First-principles data

[AM05] fcc titanium: V/N = 17 Å³ per atom; vs expt.: Ti (P63/mmc): volume = 17.66 Å³/atom (diffraction)
[PBE] rock-salt zinc oxide: V/N = 10 Å³ per atom; vs expt.: ZnO (P63mc): volume = 11.80 Å³/atom (diffraction)